Computed values

* rhombohedral perovskite KNbO3: DFT (PBEsol) cell volume per atom 12.8 A^3/atom; vs observed: KNbO3 (P4mm): volume = 12.98 Å³/atom (diffraction)
* Mg3TiNi4 (P4/mmm): PET-OMat-S (machine-learned potential) cell volume per atom 14.0 A^3/atom
* monoclinic ordered Hf0.5Ti0.5ZrSeO5 (Cm, No. 8): rev-vdW-DF2 cell volume per atom 13.1 A^3/atom
* monoclinic Sn2SiS4 (Cm, No. 8): DFT (r2SCAN) cell volume per atom 28.2 A^3/atom
* Mg5Ni (P4/mmm): DFT (r2SCAN) cell volume per atom 19.4 A^3/atom
* MgAl2Se2Te2 (C2): hybrid DFT (HSE06) cell volume per atom 29.1 A^3/atom
* Nb2V3Al (R-3m): DFT (PBEsol) cell volume per atom 14.9 A^3/atom
* rhombohedral Ca4Pt2Pd (R-3m, No. 166): DFT (PBEsol) cell volume per atom 23.2 A^3/atom
* CoGa3 (P42/mnm): DFT (PBEsol) cell volume per atom 15.3 A^3/atom; vs observed: volume = 15.33 Å³/atom (diffraction)
* Zr2Ti3RuN6 (C2/m): DFT (PBEsol) cell volume per atom 10.2 A^3/atom
* YSc2Hf3Ir6 (Immm): r2SCAN+SOC cell volume per atom 17.5 A^3/atom
* IrPd (Fddd): DFT (PBEsol) cell volume per atom 14.2 A^3/atom
* LaInOSe2 (P4/nmm): hybrid DFT (HSE06) cell volume per atom 22.9 A^3/atom
* orthorhombic Ti6V6MnCu2 (Fmmm, No. 69): DFT (PBEsol) cell volume per atom 13.8 A^3/atom
* tetragonal AuSn5P4 (I4/mmm, No. 139): DFT (r2SCAN) cell volume per atom 21.8 A^3/atom
* tetragonal Ag8Sb (I4/mmm, No. 139): DFT (r2SCAN) cell volume per atom 18.2 A^3/atom
* VMo (P4/nmm): MACE-MPA-0 (machine-learned potential) cell volume per atom 14.7 A^3/atom
* CuCoS2 (R-3m): DFT (PBEsol) cell volume per atom 15.5 A^3/atom
* tetragonal RuPtAgAl6 (P4mm, No. 99): MACE-MPA-0 (machine-learned potential) cell volume per atom 18.0 A^3/atom
* orthorhombic ordered Sn0.6Ge0.4 (Imma, No. 74): DFT (r2SCAN) cell volume per atom 30.2 A^3/atom
* orthorhombic SrGa2Al (Pnma, No. 62): r2SCAN+D3(BJ) cell volume per atom 22.4 A^3/atom
* ScPd6Ge2 (P-62m): WC cell volume per atom 15.2 A^3/atom
* monoclinic NiVO4 (C2/m, No. 12): DFT (r2SCAN) cell volume per atom 10.9 A^3/atom
* rhombohedral IrPt2AgO6 (R3, No. 146): MS1 cell volume per atom 11.9 A^3/atom